ScGaN2 [Pmn21]; DFT-PBEsol; volume 13 Å³ per atom
Cd3HgCl5Br3 [Cm]; MACE-MPA-0+D3(BJ) (machine-learned potential); volume 27 Å³ per atom
InAl2As3(11-20) surface [P3m1], 6.2 Å film; WC; calculated smallest direct gap 0.546 eV
Sc2AlN3(001) surface [C2/m], 5.9 Å film; DFT-r2SCAN; calculated smallest direct gap 1.999 eV
hcp titanium(0001) surface, 13.8 Å film; DFT-PBE; work function 4.4 eV [measured: work function 4.6 eV ((0001) face)]
SnGeSSe [P21/m], sheet, 1 layer; HSE06@PBE; ionization potential 5.0 eV
GeSi5 [P3m1], neutral silicon vacancy (site 4 of 5), 24-atom cell, Ge-rich; PET-MAD-S 1.6 (machine-learned potential); formation energy 3.9 eV
Mg3ZnTeSe3 [Imma]; DFT-r2SCAN; mean electron effective mass 0.65 electron masses